Relaxed structures from a DFT study of interstitial W in Sb2Se3 (Pnma)

They can include metastable forms and reference structures, such as a clean host or a free molecule. Learned potentials proposed many of the starting structures, and made any amorphous part.

A periodic cell (Sb48Se72W, charge -4), relaxed in r2SCAN+rVV10:
121
Lattice="0 11.9659 11.609 0 11.9659 -11.609 -12.0115 0 11.609" pbc="T T T"
Se -0.634 11.086 -7.297
W -0.012 13.512 -6.19
Sb -1.177 15.997 -5.448
Sb -1.695 8.998 -5.28
Sb -2.488 13.022 -5.175
Sb -6.285 10.981 -3.86
Se -2.475 6.996 -3.517
Se -2.535 10.944 -3.4
Se -2.666 14.975 -3.308
Se -8.453 10.97 -2.3
Sb -0.344 3.009 -2.085
Sb -0.288 11.06 -2.045
Sb -0.499 18.972 -1.958
Sb -0.38 14.883 -1.909
Sb -0.28 6.986 -1.812
Se -5.287 9.05 -1.475
Se -5.319 12.973 -1.476
Se -5.376 16.896 -1.482
Se -1.517 4.908 -0.637
Se -1.552 21.047 -0.568
Se -1.555 8.815 -0.477
Se -1.506 12.909 -0.469
Sb -7.735 12.964 -0.481
Sb -7.699 9.009 -0.429
Se -1.676 17.239 -0.4
Sb -4.191 7.059 0.43
Sb -4.261 18.875 0.424
Se -10.303 10.802 0.468
Sb -4.233 10.995 0.46
Sb -4.266 14.938 0.476
Se -6.616 7.036 1.468
Se -6.63 10.995 1.497
Se -6.666 14.945 1.5
Sb -11.737 12.881 1.74
Se -3.499 5.031 2.224
Se -3.518 20.899 2.238
Se -3.477 9.001 2.287
Se -3.506 12.979 2.314
Se -3.541 16.955 2.292
Se -1.05 2.747 3.385
Se -9.36 8.932 3.489
Se -9.525 16.815 3.647
Se -9.81 13.106 3.683
Sb -5.69 5.038 3.773
Sb -5.675 8.967 3.824
Sb -5.707 20.895 3.8
Sb -5.693 12.965 3.867
Sb -5.696 16.956 3.883
Se -0.611 6.825 4.29
Se -0.623 10.964 4.252
Se -0.636 14.985 4.323
Se -0.624 19.027 4.365
Se -4.497 3.014 5.102
Se -4.488 22.883 5.112
Se -4.463 6.992 5.157
Sb -10.173 7.089 5.216
Se -4.486 10.971 5.186
Se -4.479 14.963 5.191
Se -4.442 18.954 5.165
Sb -10.266 18.968 5.326
Sb -10.345 11.272 5.587
Sb -9.947 15.116 5.842
Sb -1.718 12.872 6.159
Sb -1.776 8.692 6.281
Sb -1.702 16.981 6.285
Se -7.504 0.983 6.399
Se -7.504 4.973 6.412
Se -7.478 20.941 6.438
Se -7.526 8.943 6.466
Se -7.501 12.95 6.49
Se -7.401 17.041 6.524
Se -11.35 4.983 7.341
Se -11.353 9.064 7.396
Se -11.162 16.936 7.619
Sb -6.327 2.985 7.755
Sb -6.301 6.977 7.796
Sb -6.324 10.924 7.84
Sb -6.194 19.01 7.827
Sb -6.286 14.961 7.862
Se -2.558 6.878 8.023
Se -2.516 10.912 7.986
Se -11.28 13.123 7.962
Se -2.528 14.918 8.01
Se -8.498 2.963 9.311
Se -8.512 6.919 9.323
Se -8.424 18.981 9.345
Se -8.522 10.95 9.367
Se -8.474 14.995 9.387
Sb -0.376 10.942 9.586
Se -5.387 8.912 10.09
Se -5.372 12.944 10.103
Se -5.298 16.972 10.115
Se -1.553 12.949 10.913
Sb -7.758 4.978 11.186
Sb -7.799 8.868 11.177
Sb -7.757 12.93 11.154
Sb -7.698 17.007 11.154
Sb -4.301 10.876 12.034
Se -10.39 7.114 12.117
Sb -4.236 14.963 12.073
Se -10.444 2.892 12.155
Se -10.44 18.882 12.15
Se -10.43 10.995 12.306
Se -10.449 14.978 12.256
Se -6.718 6.923 13.077
Se -6.696 10.913 13.086
Se -6.621 14.963 13.117
Sb -11.668 8.905 13.491
Sb -11.704 16.987 13.483
Sb -11.484 20.954 13.545
Sb -11.639 12.951 13.647
Sb -11.657 4.75 13.739
Se -3.538 12.865 13.812
Se -9.47 8.928 15.159
Se -9.443 13.006 15.19
Se -9.494 16.975 15.152
Sb -5.698 12.946 15.386
Sb -10.278 10.966 16.938
Sb -10.273 15.027 16.99
Se -11.367 8.933 18.845
Se -11.368 12.937 18.861

A periodic cell (Sb24Se36W, charge +6), relaxed in HSE06 with forces of up to 0.21 eV/Å left:
61
Lattice="0 0 -11.609 0 -11.9659 0 -12.0115 0 0" pbc="T T T"
Sb -4.348 -4.979 -11.245
Sb -4.336 -9.029 -11.135
Sb -4.363 -0.955 -11.134
Se -10.218 -9.268 -10.912
Se -10.506 -4.99 -10.865
Se -10.234 -0.753 -10.916
Se -6.762 -5.014 -10.24
Sb -12.004 -10.978 -10.098
Se -6.864 -9.094 -10.059
W -8.465 -10.978 -9.997
Se -6.869 -0.9 -10.019
Se -3.568 -10.971 -9.377
Se -3.635 -7.044 -9.439
Sb -11.576 -6.901 -9.36
Sb -11.536 -3.035 -9.393
Se -3.66 -2.948 -9.44
Se -9.376 -7.028 -7.962
Se -9.369 -2.932 -7.96
Se -9.357 -10.981 -7.886
Sb -5.661 -6.963 -7.689
Sb -5.681 -3.005 -7.666
Sb -5.608 -10.948 -7.494
Se -0.459 -4.981 -7.53
Se -0.524 -8.956 -7.219
Se -0.538 -0.99 -7.201
Se -4.432 -4.985 -6.464
Sb -10.082 -4.972 -6.367
Se -4.401 -1.051 -6.376
Se -4.401 -8.874 -6.347
Sb -10.316 -8.766 -5.935
Sb -10.323 -1.163 -5.921
Sb -1.631 -10.936 -5.497
Sb -1.744 -6.973 -5.268
Sb -1.745 -2.913 -5.278
Se -7.415 -11.016 -5.207
Se -7.514 -6.943 -5.15
Se -7.515 -3.099 -5.152
Se -11.362 -10.958 -4.279
Se -11.324 -6.879 -4.303
Se -11.339 -3.056 -4.298
Sb -6.287 -8.959 -3.881
Sb -6.273 -1.08 -3.892
Sb -6.308 -5.026 -3.786
Se -2.439 -8.944 -3.589
Se -2.457 -0.974 -3.589
Se -2.398 -4.969 -3.52
Se -8.61 -8.942 -2.486
Se -8.597 -1.088 -2.496
Se -8.544 -5.009 -2.253
Sb -0.31 -8.84 -2.085
Sb -0.313 -1.05 -2.098
Se -5.362 -10.991 -1.702
Sb -0.366 -4.942 -1.738
Se -5.438 -7.043 -1.481
Se -5.434 -2.959 -1.451
Sb -7.824 -11.003 -1.153
Se -1.496 -10.925 -0.741
Se -1.489 -2.873 -0.556
Se -1.488 -6.999 -0.549
Sb -7.784 -6.929 -0.481
Sb -7.794 -3.122 -0.47

A periodic cell (Sb24Se36W, charge +5, net moment 1 μB), relaxed in HSE06 with forces of up to 0.20 eV/Å left:
61
Lattice="0 0 -11.609 0 -11.9659 0 -12.0115 0 0" pbc="T T T"
Sb -4.367 -4.994 -11.266
Sb -4.386 -9.059 -11.074
Sb -4.404 -0.951 -11.084
Se -10.247 -9.244 -10.895
Se -10.499 -4.988 -10.857
Se -10.259 -0.753 -10.91
Se -6.763 -5.018 -10.232
Sb -0.011 -10.971 -10.112
Se -6.863 -9.049 -10.058
W -8.522 -10.982 -9.975
Se -6.864 -0.959 -10.035
Se -3.621 -7.042 -9.44
Sb -11.567 -6.918 -9.373
Sb -11.545 -3.03 -9.393
Se -3.629 -2.969 -9.446
Se -3.494 -10.985 -9.339
Se -9.378 -7.021 -7.956
Se -9.376 -2.927 -7.959
Se -9.336 -10.98 -7.836
Sb -5.647 -6.953 -7.702
Sb -5.65 -3.002 -7.688
Sb -5.57 -10.954 -7.575
Se -0.46 -4.976 -7.508
Se -0.509 -8.951 -7.21
Se -0.521 -0.98 -7.199
Se -4.418 -4.983 -6.464
Se -4.405 -8.881 -6.37
Sb -10.084 -4.967 -6.359
Se -4.399 -1.048 -6.383
Sb -10.298 -8.762 -5.921
Sb -10.304 -1.159 -5.916
Sb -1.629 -10.929 -5.502
Sb -1.741 -6.962 -5.282
Sb -1.743 -2.912 -5.292
Se -7.402 -11.023 -5.23
Se -7.503 -6.96 -5.164
Se -7.504 -3.093 -5.172
Se -11.363 -10.95 -4.277
Se -11.327 -6.875 -4.303
Se -11.342 -3.045 -4.297
Sb -6.292 -8.979 -3.893
Sb -6.289 -1.079 -3.895
Sb -6.336 -5.029 -3.766
Se -2.441 -8.934 -3.596
Se -2.456 -0.971 -3.596
Se -2.381 -4.962 -3.522
Se -8.604 -8.952 -2.489
Se -8.6 -1.084 -2.486
Se -8.557 -5.012 -2.278
Sb -0.318 -8.836 -2.084
Sb -0.317 -1.043 -2.1
Se -5.372 -10.996 -1.695
Sb -0.339 -4.935 -1.743
Se -5.45 -7.046 -1.481
Se -5.448 -2.967 -1.453
Sb -7.825 -11.005 -1.128
Se -1.516 -10.917 -0.752
Se -1.48 -6.98 -0.557
Se -1.479 -2.88 -0.564
Sb -7.803 -6.939 -0.485
Sb -7.811 -3.125 -0.464

A periodic cell (Sb24Se36W, charge +4, net moment 2 μB), relaxed in HSE06:
61
Lattice="0 0 -11.609 0 -11.9659 0 -12.0115 0 0" pbc="T T T"
Sb -4.384 -4.996 -11.312
Sb -4.274 -8.946 -11.086
Sb -4.267 -1.025 -11.073
Se -10.538 -9.096 -10.953
Se -10.604 -5.057 -11.031
Se -10.538 -0.993 -10.943
Se -6.654 -9.025 -10.055
Se -6.66 -4.981 -10.103
Se -6.665 -0.948 -10.083
Sb -11.758 -7.074 -9.71
Sb -11.762 -3.02 -9.717
Sb -11.742 -11.025 -9.551
Se -3.503 -6.978 -9.401
Se -3.517 -2.995 -9.386
Se -3.526 -10.967 -9.3
Se -9.461 -7.088 -8.29
Se -9.458 -2.991 -8.296
Se -9.514 -11.006 -8.077
Sb -5.658 -7.043 -7.921
Sb -5.654 -2.888 -7.886
Sb -5.609 -10.938 -7.632
Se -0.647 -5.023 -7.462
Se -0.566 -8.956 -7.257
Se -0.574 -1.076 -7.285
Sb -10.203 -5.038 -6.931
Se -4.477 -4.953 -6.504
Se -4.561 -8.877 -6.353
Sb -10.22 -9.123 -6.256
Sb -10.234 -0.983 -6.283
Se -4.549 -1.026 -6.343
Sb -1.663 -10.987 -5.434
Sb -1.57 -6.949 -5.275
Sb -1.618 -3.072 -5.278
Se -7.55 -11.008 -5.086
Se -7.754 -6.758 -5.119
Se -7.724 -3.231 -5.067
Se -11.265 -11.02 -4.443
Sb -6.015 -5.018 -4.271
Se -11.177 -6.98 -4.158
W -9.504 -5.011 -4.231
Se -11.173 -3.062 -4.244
Sb -6.51 -9.072 -3.611
Se -2.342 -8.977 -3.627
Se -2.355 -1.062 -3.627
Sb -6.495 -1.002 -3.634
Se -2.46 -5.004 -3.528
Se -8.662 -1.029 -2.155
Se -8.669 -8.961 -2.139
Se -8.604 -5.012 -2.037
Sb -0.322 -9.021 -1.868
Sb -0.33 -0.987 -1.874
Sb -0.376 -5.004 -1.82
Se -5.533 -10.961 -1.675
Se -5.482 -7.008 -1.397
Se -5.447 -2.96 -1.413
Se -1.611 -10.985 -0.657
Se -1.587 -7.043 -0.614
Se -1.585 -2.926 -0.597
Sb -7.87 -10.991 -0.503
Sb -7.772 -7.116 -0.198
Sb -7.741 -2.875 -0.233

A periodic cell (Sb24Se36W, charge +3, net moment 3 μB), relaxed in HSE06 with forces of up to 0.10 eV/Å left:
61
Lattice="0 0 -11.609 0 -11.9659 0 -12.0115 0 0" pbc="T T T"
Sb -4.335 -5.011 -11.292
Sb -4.388 -9.057 -11.123
Sb -4.41 -0.973 -11.136
Se -10.344 -9.216 -10.904
Se -10.462 -5.009 -10.909
Se -10.354 -0.811 -10.906
Se -6.737 -5.03 -10.266
W -8.476 -11.004 -10.223
Se -6.802 -9.026 -10.029
Se -6.809 -1.012 -10.021
Sb -11.79 -10.985 -9.557
Sb -11.522 -6.984 -9.473
Se -3.613 -7.039 -9.469
Sb -11.527 -3.025 -9.466
Se -3.626 -2.995 -9.476
Se -3.502 -11 -9.374
Se -9.629 -10.978 -7.955
Se -9.398 -7.01 -7.967
Se -9.4 -2.964 -7.97
Sb -5.61 -10.967 -7.731
Sb -5.649 -6.959 -7.745
Sb -5.653 -3.026 -7.738
Se -0.501 -4.989 -7.459
Se -0.597 -8.929 -7.225
Se -0.6 -1.023 -7.221
Se -4.4 -4.989 -6.486
Se -4.437 -8.92 -6.444
Se -4.443 -1.043 -6.449
Sb -10.203 -4.982 -6.276
Sb -10.295 -8.847 -6.07
Sb -10.293 -1.111 -6.081
Sb -1.678 -10.931 -5.424
Se -7.457 -11.044 -5.293
Sb -1.734 -6.931 -5.291
Sb -1.741 -2.966 -5.29
Se -7.503 -6.981 -5.205
Se -7.509 -3.117 -5.206
Se -11.383 -10.961 -4.298
Se -11.341 -6.926 -4.331
Se -11.351 -3.032 -4.33
Sb -6.298 -9.011 -3.99
Sb -6.297 -1.087 -3.99
Sb -6.342 -5.043 -3.788
Se -2.469 -8.922 -3.595
Se -2.485 -0.999 -3.595
Se -2.439 -4.967 -3.499
Se -8.589 -8.963 -2.534
Se -8.593 -1.1 -2.533
Se -8.544 -5.032 -2.284
Sb -0.374 -8.937 -1.998
Sb -0.38 -0.945 -2.011
Sb -0.353 -4.941 -1.815
Se -5.328 -11.009 -1.733
Se -5.433 -7.067 -1.518
Se -5.437 -2.983 -1.503
Sb -7.788 -11.018 -1.222
Se -1.54 -10.92 -0.661
Se -1.483 -6.971 -0.554
Se -1.483 -2.903 -0.561
Sb -7.774 -6.976 -0.479
Sb -7.79 -3.114 -0.48

A periodic cell (Sb24Se36W, charge +2, net moment 2 μB), relaxed in HSE06:
61
Lattice="0 0 -11.609 0 -11.9659 0 -12.0115 0 0" pbc="T T T"
Sb -4.211 -8.998 -11.258
Sb -4.238 -4.99 -11.247
Sb -4.265 -1.02 -11.229
Se -10.588 -5.003 -10.869
Se -10.528 -1.08 -10.942
Se -10.265 -8.991 -10.547
Se -6.559 -9.003 -10.185
Se -6.59 -4.989 -10.181
Se -6.589 -1.064 -10.131
Sb -11.83 -3.012 -9.731
Sb -11.694 -11.09 -9.537
Se -3.463 -10.99 -9.423
Se -3.469 -7.017 -9.439
Sb -11.745 -6.94 -9.384
Se -3.464 -3.013 -9.414
Sb -5.659 -11.05 -7.984
Se -9.605 -11.031 -7.966
Sb -5.656 -6.918 -7.967
Se -9.65 -3.005 -7.98
Se -9.606 -6.976 -7.873
Sb -5.577 -2.987 -7.855
Se -0.73 -9.014 -7.277
Se -0.684 -5.017 -7.254
Se -0.729 -0.952 -7.202
Se -4.583 -8.966 -6.572
Se -4.502 -5.014 -6.487
Se -4.511 -0.974 -6.477
Sb -10.342 -1.091 -6.257
Sb -10.343 -4.909 -6.193
Sb -10.43 -8.978 -6.123
Sb -1.949 -6.916 -5.523
Sb -1.937 -11.025 -5.397
Se -7.605 -11.039 -5.266
Sb -1.872 -2.965 -5.3
Se -7.584 -7.05 -5.223
Se -7.551 -3.067 -5.203
Sb -6.207 -9.052 -4.273
Se -11.507 -3.012 -4.297
Se -11.704 -7.213 -4.222
Se -11.69 -10.827 -4.08
Sb -6.388 -5.049 -3.856
Sb -6.442 -1.05 -3.866
Se -2.818 -8.873 -3.751
Se -2.589 -5 -3.584
Se -2.591 -1.031 -3.527
W -0.764 -9.168 -2.447
Se -8.503 -5.041 -2.263
Se -8.556 -1.024 -2.262
Se -8.341 -9.049 -2.223
Sb -0.471 -5.019 -1.995
Sb -0.376 -1.056 -2.033
Se -5.374 -3.015 -1.553
Se -5.354 -11.018 -1.512
Se -5.235 -6.985 -1.544
Sb -10.665 -7.924 -1.287
Se -1.368 -10.856 -0.825
Se -1.41 -7.201 -0.746
Sb -7.752 -3.046 -0.56
Se -1.573 -3.002 -0.614
Sb -7.691 -11.038 -0.455
Sb -7.559 -7.003 -0.462

A periodic cell (Sb24Se36W, charge +1, net moment 1 μB), relaxed in HSE06 with forces of up to 0.11 eV/Å left:
61
Lattice="0 0 -11.609 0 -11.9659 0 -12.0115 0 0" pbc="T T T"
Sb -4.295 -4.935 -11.26
Sb -4.299 -0.942 -11.255
Sb -4.309 -8.935 -11.234
Se -10.588 -1.073 -10.963
Se -10.537 -9.005 -10.858
Se -10.531 -5.051 -10.875
Se -6.685 -8.966 -10.236
Se -6.656 -5.004 -10.199
Se -6.644 -0.996 -10.209
Sb -11.793 -10.972 -9.619
Sb -11.784 -3.061 -9.555
Se -3.53 -10.945 -9.467
Sb -11.799 -7.088 -9.532
Se -3.491 -2.975 -9.476
Se -3.531 -6.995 -9.437
Se -9.616 -11.047 -8.092
Se -9.569 -6.987 -8.081
Se -9.584 -2.999 -8.118
Sb -5.69 -10.885 -7.892
Sb -5.637 -6.95 -7.855
Sb -5.618 -2.973 -7.889
Se -0.695 -8.955 -7.322
Se -0.725 -1.02 -7.276
Se -0.637 -4.898 -7.185
Se -4.529 -0.889 -6.598
Se -4.5 -8.949 -6.504
Se -4.462 -4.984 -6.532
Sb -10.319 -0.973 -6.366
Sb -10.228 -5.106 -6.319
Sb -10.371 -8.97 -6.201
Sb -2.003 -2.752 -5.469
Se -7.564 -11.024 -5.265
Sb -1.853 -10.852 -5.324
Sb -1.716 -6.718 -5.341
Se -7.432 -3.025 -5.312
Se -7.567 -7.004 -5.241
Se -11.448 -10.927 -4.435
Se -11.329 -6.979 -4.415
Sb -6.302 -1.022 -3.986
Sb -6.454 -9.012 -3.882
Sb -6.384 -5.028 -3.888
Se -10.683 -3.043 -3.931
Se -2.496 -8.893 -3.578
Se -2.33 -4.798 -3.451
Se -2.634 -0.993 -3.544
W -0.725 -2.638 -3.06
Se -8.576 -9 -2.302
Se -8.51 -5.012 -2.292
Se -8.424 -1.031 -2.336
Sb -0.425 -8.981 -1.93
Sb -11.538 -0.399 -1.805
Se -5.392 -10.966 -1.58
Se -5.388 -6.993 -1.599
Se -5.361 -3.012 -1.566
Sb -0.171 -5.185 -1.528
Se -1.515 -11.002 -0.701
Se -1.52 -3.173 -0.652
Sb -7.746 -10.998 -0.544
Se -1.639 -7.139 -0.504
Sb -7.714 -7.017 -0.511
Sb -7.71 -3.028 -0.518

A periodic cell (Sb24Se36W), relaxed in HSE06 with forces of up to 0.11 eV/Å left:
61
Lattice="0 0 -11.609 0 -11.9659 0 -12.0115 0 0" pbc="T T T"
Sb -4.284 -8.894 -11.179
Sb -4.28 -4.916 -11.248
Sb -4.284 -0.941 -11.246
Se -10.527 -5.01 -10.96
Se -10.566 -1.082 -10.984
Se -10.53 -9.012 -10.878
Se -6.721 -8.976 -10.194
Se -6.65 -4.989 -10.199
Se -6.634 -0.992 -10.197
Sb -11.795 -10.987 -9.652
Sb -11.871 -7.076 -9.683
Sb -11.76 -3.082 -9.63
Se -3.489 -2.969 -9.453
Se -3.511 -10.951 -9.439
Se -3.584 -6.983 -9.388
Se -9.617 -11.031 -8.114
Se -9.587 -6.979 -8.126
Se -9.589 -2.99 -8.125
Sb -5.679 -10.886 -7.892
Sb -5.623 -2.966 -7.868
Sb -5.713 -6.948 -7.835
Se -0.723 -8.948 -7.348
Se -0.736 -0.995 -7.277
Se -0.67 -4.9 -7.19
Se -4.518 -0.889 -6.578
Se -4.537 -8.929 -6.494
Se -4.478 -4.988 -6.534
Sb -10.247 -5.109 -6.373
Sb -10.338 -0.942 -6.371
Sb -10.379 -8.927 -6.285
Sb -1.954 -2.775 -5.453
Sb -1.711 -6.786 -5.352
Sb -1.844 -10.891 -5.28
Se -7.385 -3.026 -5.299
Se -7.555 -11.026 -5.248
Se -7.581 -7.006 -5.204
Se -11.423 -10.919 -4.449
Se -11.328 -6.978 -4.428
Se -10.578 -3.016 -3.985
Sb -6.272 -1.01 -3.969
Sb -6.446 -9.014 -3.86
Sb -6.376 -5.034 -3.861
Se -2.507 -8.907 -3.553
Se -2.364 -4.81 -3.482
Se -2.599 -1.022 -3.519
W -0.614 -2.66 -3.088
Se -8.564 -8.997 -2.278
Se -8.499 -5.011 -2.275
Se -8.397 -1.034 -2.329
Sb -11.49 -0.403 -1.852
Sb -0.468 -8.984 -1.831
Sb -0.257 -5.016 -1.71
Se -5.38 -10.967 -1.571
Se -5.382 -6.991 -1.565
Se -5.355 -3.013 -1.538
Se -1.489 -11.091 -0.699
Se -1.59 -3.082 -0.677
Sb -7.724 -10.995 -0.519
Sb -7.707 -7.029 -0.47
Sb -7.722 -3.033 -0.514
Se -1.72 -7.361 -0.299

A periodic cell (Sb24Se36W, charge -1, net moment 1 μB), relaxed in HSE06 with forces of up to 0.10 eV/Å left:
61
Lattice="0 0 -11.609 0 -11.9659 0 -12.0115 0 0" pbc="T T T"
Sb -4.267 -5.029 -11.234
Sb -4.285 -8.96 -11.112
W -6.244 -2.372 -11.111
Se -10.435 -8.954 -10.927
Se -10.505 -5.055 -10.873
Se -10.557 -0.974 -10.893
Se -6.67 -4.797 -10.287
Se -6.622 -9.043 -10.102
Se -3.962 -2.841 -9.669
Sb -11.665 -10.901 -9.566
Sb -11.686 -7.046 -9.597
Sb -11.703 -3.025 -9.582
Se -3.549 -11.096 -9.541
Se -3.456 -6.976 -9.429
Se -7.151 -1.168 -9.19
Se -9.566 -10.896 -7.969
Se -9.56 -6.992 -7.989
Se -9.59 -3.025 -7.986
Sb -5.609 -11.042 -7.891
Sb -5.534 -6.984 -7.698
Sb -5.749 -3.072 -7.533
Se -0.651 -0.954 -7.264
Se -0.658 -8.937 -7.161
Se -0.671 -4.969 -7.224
Se -4.375 -8.928 -6.462
Se -4.298 -5.046 -6.366
Se -4.45 -1.049 -6.428
Sb -10.285 -8.936 -6.167
Sb -10.311 -5.014 -6.22
Sb -10.312 -0.977 -6.227
Sb -1.731 -10.873 -5.291
Se -7.493 -6.95 -5.261
Sb -1.736 -6.931 -5.309
Sb -1.716 -2.947 -5.299
Se -7.533 -11.003 -5.231
Se -7.505 -3.078 -5.206
Se -11.375 -10.965 -4.281
Se -11.374 -6.949 -4.274
Se -11.356 -2.952 -4.297
Sb -6.481 -8.979 -3.85
Sb -6.325 -1.026 -3.884
Sb -6.322 -5.015 -3.788
Se -2.436 -8.929 -3.493
Se -2.425 -4.93 -3.498
Se -2.448 -0.949 -3.518
Se -8.664 -1.013 -2.541
Se -8.564 -9.037 -2.278
Se -8.529 -5.055 -2.334
Sb -0.25 -8.877 -1.977
Sb -0.267 -4.916 -1.957
Sb -0.309 -0.933 -1.956
Se -5.301 -10.954 -1.786
Se -5.213 -2.941 -1.746
Se -5.41 -7.029 -1.535
Sb -8.675 -2.949 -0.706
Se -1.403 -10.845 -0.636
Sb -7.795 -7.214 -0.564
Se -1.455 -6.91 -0.627
Se -1.448 -2.957 -0.603
Sb -7.356 -11.874 -0.384
Sb -4.08 -0.823 -0.14

A periodic cell (Sb24Se36W, charge -2, net moment 2 μB), relaxed in HSE06:
61
Lattice="0 0 -11.609 0 -11.9659 0 -12.0115 0 0" pbc="T T T"
Sb -4.371 -4.927 -11.257
Sb -4.273 -8.911 -11.099
W -6.207 -2.353 -11.104
Se -10.443 -8.965 -10.923
Se -10.527 -5.066 -10.872
Se -10.567 -0.991 -10.881
Se -6.703 -4.816 -10.198
Se -6.62 -9.015 -10.12
Se -3.892 -2.81 -9.653
Se -3.573 -11.087 -9.56
Sb -11.684 -10.912 -9.569
Sb -11.709 -7.059 -9.601
Sb -11.732 -3.036 -9.579
Se -3.44 -6.959 -9.441
Se -7.146 -1.163 -9.076
Se -9.575 -10.901 -7.981
Se -9.575 -7.001 -8.003
Se -9.612 -3.05 -8.002
Sb -5.634 -11.042 -7.88
Sb -5.479 -6.983 -7.687
Sb -5.751 -3.006 -7.58
Se -0.642 -0.968 -7.273
Se -0.655 -8.947 -7.166
Se -0.681 -4.981 -7.222
Se -4.343 -8.941 -6.438
Se -4.432 -1.008 -6.436
Se -4.282 -5.074 -6.332
Sb -10.276 -8.946 -6.166
Sb -10.314 -5.03 -6.225
Sb -10.295 -0.986 -6.244
Sb -1.725 -10.865 -5.298
Se -7.517 -6.958 -5.274
Sb -1.755 -6.93 -5.319
Sb -1.722 -2.953 -5.302
Se -7.55 -10.999 -5.243
Se -7.5 -3.071 -5.222
Se -11.362 -10.975 -4.291
Se -11.376 -6.961 -4.281
Se -11.355 -2.959 -4.309
Sb -6.512 -8.985 -3.878
Sb -6.311 -5.018 -3.811
Sb -6.317 -1.062 -3.81
Se -2.422 -8.941 -3.49
Se -2.412 -4.939 -3.504
Se -2.441 -0.951 -3.52
Se -8.66 -1.02 -2.506
Se -8.574 -9.028 -2.272
Se -8.527 -5.04 -2.341
Sb -0.229 -8.874 -1.987
Sb -0.251 -4.926 -1.957
Sb -0.304 -0.939 -1.961
Se -5.33 -10.957 -1.781
Se -5.225 -2.963 -1.827
Se -5.413 -7.023 -1.56
Se -1.39 -10.844 -0.651
Sb -8.639 -2.967 -0.688
Sb -7.778 -7.203 -0.564
Se -1.455 -6.919 -0.643
Se -1.458 -2.965 -0.625
Sb -7.339 -11.892 -0.318
Sb -4.069 -0.799 -0.146

A periodic cell (Sb24Se36W, charge -3, net moment 1 μB), relaxed in HSE06:
61
Lattice="0 0 -11.609 0 -11.9659 0 -12.0115 0 0" pbc="T T T"
Sb -4.382 -4.803 -11.25
W -6.145 -2.366 -11.158
Sb -4.266 -8.864 -11.06
Se -10.451 -8.968 -10.928
Se -10.541 -5.069 -10.866
Se -10.568 -0.993 -10.864
Se -6.709 -4.766 -10.159
Se -6.615 -9.03 -10.099
Se -3.563 -11.111 -9.559
Sb -11.701 -10.914 -9.577
Sb -11.739 -7.064 -9.613
Sb -11.746 -3.043 -9.571
Se -3.894 -2.765 -9.587
Se -3.428 -6.964 -9.413
Se -7.1 -1.116 -9.128
Se -9.593 -10.893 -7.99
Se -9.598 -7.003 -8.02
Se -9.608 -3.037 -8.02
Sb -5.632 -11.156 -7.942
Sb -5.488 -6.987 -7.632
Sb -5.728 -3.05 -7.542
Se -0.646 -0.971 -7.275
Se -0.662 -8.947 -7.154
Se -0.678 -4.983 -7.24
Se -4.448 -1.05 -6.374
Se -4.324 -8.835 -6.322
Se -4.277 -5.01 -6.346
Sb -10.292 -0.977 -6.254
Sb -10.253 -8.92 -6.162
Sb -10.311 -5.026 -6.236
Se -7.6 -10.975 -5.262
Sb -1.723 -10.888 -5.297
Se -7.546 -7.025 -5.349
Sb -1.767 -6.999 -5.349
Sb -1.726 -2.988 -5.305
Se -7.544 -3.101 -5.236
Se -11.359 -10.988 -4.293
Se -11.374 -6.952 -4.293
Se -11.352 -2.97 -4.321
Sb -6.512 -8.967 -3.95
Sb -6.381 -1.066 -3.816
Sb -6.359 -4.941 -3.702
Se -2.389 -8.947 -3.491
Se -2.424 -4.954 -3.513
Se -2.433 -0.966 -3.52
Se -8.7 -1.049 -2.48
Se -8.559 -9.021 -2.27
Se -8.542 -5.053 -2.297
Sb -0.181 -8.871 -1.997
Sb -0.277 -4.929 -1.971
Se -5.257 -2.971 -1.959
Sb -0.295 -0.943 -1.969
Se -5.296 -11.002 -1.85
Se -5.395 -6.994 -1.519
Se -1.372 -10.839 -0.678
Se -1.452 -6.937 -0.661
Sb -7.771 -7.215 -0.566
Se -1.477 -2.964 -0.627
Sb -8.574 -2.939 -0.588
Sb -7.282 -11.919 -0.323
Sb -4.051 -0.807 -0.159

A periodic cell (Sb24Se36W, charge -4), relaxed in HSE06:
61
Lattice="0 0 -11.609 0 -11.9659 0 -12.0115 0 0" pbc="T T T"
Sb -4.198 -4.969 -11.258
Sb -4.263 -8.948 -11.152
Se -10.36 -5.003 -11.157
Sb -4.304 -1.047 -11.205
Se -10.379 -8.932 -11.062
Se -10.258 -1.182 -11.081
Se -6.645 -4.98 -10.218
Se -6.683 -1.014 -10.181
Se -6.637 -8.972 -10.147
Sb -11.629 -11.02 -9.779
Sb -11.409 -3.085 -9.734
Sb -11.661 -7.147 -9.594
Se -3.592 -11.022 -9.397
Se -3.577 -6.918 -9.399
Se -3.554 -2.982 -9.392
Se -1.042 -9.189 -8.283
Se -9.353 -3.138 -8.094
Se -9.739 -10.733 -7.878
Se -9.633 -7.067 -7.884
Sb -5.701 -10.941 -7.82
Sb -5.699 -6.891 -7.804
Sb -5.714 -2.99 -7.848
Se -0.588 -0.779 -7.519
Se -0.625 -5.012 -7.221
Se -4.515 -8.902 -6.524
Se -4.467 -4.913 -6.522
Se -4.54 -0.999 -6.529
Sb -10.236 -4.872 -6.356
W -0.011 -10.406 -6.25
Sb -10.432 -0.678 -6.083
Sb -9.986 -8.788 -5.716
Sb -1.176 -7.959 -5.511
Sb -1.741 -3.262 -5.343
Sb -2.458 -10.942 -5.221
Se -7.49 -11.018 -5.146
Se -7.364 -6.932 -5.124
Se -7.475 -3.038 -5.135
Se -11.433 -2.875 -4.343
Se -11.216 -6.996 -4.029
Sb -6.31 -9.005 -3.796
Sb -6.22 -4.953 -3.779
Sb -6.319 -1.04 -3.812
Se -11.311 -10.782 -3.705
Se -2.534 -5.033 -3.623
Se -2.554 -0.998 -3.493
Se -2.652 -8.998 -3.388
Se -8.448 -8.951 -2.265
Se -8.425 -5.006 -2.295
Se -8.462 -1.012 -2.272
Sb -0.388 -0.896 -2.066
Sb -0.364 -9.002 -2.026
Sb -0.552 -4.893 -1.874
Se -5.365 -10.956 -1.505
Se -5.329 -6.991 -1.495
Se -5.376 -2.979 -1.497
Sb -7.744 -11 -0.502
Se -1.504 -10.969 -0.528
Sb -7.715 -6.932 -0.453
Se -1.706 -6.734 -0.474
Se -1.598 -2.941 -0.495
Sb -7.79 -3.055 -0.416
